First-principles data

crystal & symmetry & system & functional & remark & result & measured \\
\hline
YScIn2N4 & P4mm & - & hybrid DFT (HSE06) & - & cell volume per atom 12.8 Å³ per atom & - \\
PtAu3 & C2/m & -2.4% biaxial strain in the (001) plane & DFT (r2SCAN) & - & unit-cell edge length a 9.277 Å; cell length b 2.869 Å; lattice parameter c 5.108 Å; ρ 19.45 g/cm³; average nearest-neighbour interatomic distance 2.815 Å; minimum first-shell coordination distance d_min of Pt 2.825 Å & - \\
CdO (cadmium oxide) & Fm-3m, no. 225 & +2.4% biaxial strain in the (001) plane & DFT (r2SCAN) & - & cell volume per atom 13.3 Å³ per atom & unstrained CdO (Fm-3m): volume = 12.94 Å³/atom (diffraction) \\
InAlO3 & R3m, no. 160 & - & DFT (LDA) & - & m_e* 0.27 m0 & - \\
PbS & R3m & - & DFT (r2SCAN) & without LO-TO splitting & highest-frequency Γ mode without LO–TO splitting 229 cm^-1 & PbS (Fm-3m): highest zone-centre phonon = 65 cm⁻¹ (at 300 K) \\
SnPb4Ge5 & R3m, no. 160 & - & r²SCAN+rVV10 & - & density of states within about 0.2 eV of the Fermi energy 0.121 states/eV per atom & - \\
LiCa3Ru2Ga6 & R3m, no. 160 & - & DFT (r2SCAN) & - & cell volume per atom 18.2 Å³ per atom & - \\
Sc2RuNi & Fm-3m & - & MS2 & - & cell volume per atom 15.9 Å³ per atom & - \\
Ca10CuAg & I4/mmm, no. 139 & +2.4% biaxial strain in the (110) plane & HISS & - & cell volume per atom 39.5 Å³ per atom & - \\
Nb3HfCN3 & P4mm & - & MS1 & - & cell volume per atom 11.0 Å³ per atom & - \\
Li3SbSe3S & Cm, no. 8 & - & vdW-DF3-opt2 & doubtful & hole conductivity effective mass (directional harmonic mean) 0.637 m0 & - \\
CaAl2La & Fm-3m, no. 225 & - & r²SCAN+D4 & - & cell volume per atom 26.4 Å³ per atom & - \\
Na2MgSnSe4 & I-4, no. 82 & at 1 GPa & DFT (r2SCAN) & - & ΔV/V_0 -5.428 % & - \\
V6AlGa & Pm-3, no. 200 & - & DFT (r2SCAN) & - & ρ 6.168 g/cm³; unit-cell edge length a 4.767 Å; average distance from the Ga site to its 12 nearest neighbors 2.665 Å & - \\
LiBrF4 & I-4, no. 82 & - & r²SCAN+D3(BJ)-ATM & - & one-third of the trace of the high-frequency dielectric tensor 2.331; directionally averaged long-wavelength refractive index 1.527; signed birefringence (n_ε − n_ω) -0.273 & - \\
RbKAuBi & P2_1/m, no. 11 & - & rev-vdW-DF2 & - & E_form -0.43 eV atom⁻¹ & - \\
Ca2HfSe4 & I4/mmm, no. 139 & - & hybrid DFT (HSE06) & - & computed smallest valence-to-conduction band gap at the same k-point 1.007 eV & - \\
Li2SiTe3 & Cc, no. 9 & - & r²SCAN+D3(BJ)-ATM & - & hole conductivity effective mass (directional harmonic mean) 0.514 m0 & - \\
KClF2 & R-3m, no. 166 & - & DFT (r2SCAN) & - & E_form -1.81 eV atom⁻¹ & - \\
Cd4MnSe2Te3 & Imm2, no. 44 & - & HISS & not the ground state & cell volume per atom 31.8 Å³ per atom & - \\
Sc2TiInN & P4/mmm, no. 123 & - & HSEsol & - & computed energy gap 0.00 eV & - \\
Sb3AlNAs3 & Cm, no. 8 & on the lattice of In3AlNAs3 & DFT (PBEsol) & - & average nearest-neighbour interatomic distance 2.385 Å; average Sb-site bond length (first coordination sphere) 2.639 Å & - \\
Pt3CuAl2 & P3m1, no. 156 & on the lattice of Ag3CuAl2 & EAM (force field) & without LO-TO splitting & highest-frequency Γ mode without LO–TO splitting 228 cm^-1 & - \\
inverse spinel magnesium gallate & Imma, no. 74 & - & DFT (r2SCAN) & - & lowest optical phonon frequency at Γ (imaginary shown as negative) 146.5 cm^-1; average lattice thermal conductivity at 300 K 29.47 W/(m K); direction-averaged lattice contribution to the thermal conductivity at 300 K with every element isotopically pure 29.94 W/(m K) & MgGa2O4 (spinel, Fd-3m): thermal conductivity = 16.26 W/(m K) (single crystal, 298 K) \\
AlNi4Sb & F-43m, no. 216 & - & PET-OMat-S (machine-learned potential) & without LO-TO splitting & highest-frequency Γ mode without LO–TO splitting 370 cm^-1 & - \\
bronze-phase titanium dioxide & - & +0.75% shear strain between [001] and [010] & DFT (r2SCAN) & without LO-TO splitting & highest-frequency Γ mode without LO–TO splitting 851 cm^-1 & TiO2 (C2/m): highest zone-centre phonon = 857 cm⁻¹ (nanostructure, Raman spectroscopy) \\
Ca2PtO4 & Imma, no. 74 & - & MVS & - & m_e* 1.11 m0 & - \\
CaZnO2 & P3_121, no. 152 & - & r²SCAN+D3(BJ) & - & E_form -2.37 eV atom⁻¹ & - \\
Cs2ZrCl6 (cesium zirconium chloride) & P-3m1, no. 164 & +1.5% uniaxial strain along [1-100], other dimensions held & DFT (PBEsol) & - & lowest optical phonon frequency at Γ (imaginary shown as negative) 39.43 cm^-1 & - \\
LaZr2Ir2 & I4/mmm, no. 139 & - & DFT (LDA) & - & density of states within about 0.2 eV of the Fermi energy 0.757 states/eV per atom & - \\
HfCuSi2 & P4/nmm, no. 129 & +2.4% biaxial strain in the (001) plane & hybrid DFT (HSE06) & - & computed energy gap 0.00 eV & - \\
MgHf3N & Pm-3m & - & DFT (PBEsol) & - & lowest optical phonon frequency at Γ (imaginary shown as negative) 131.2 cm^-1 & - \\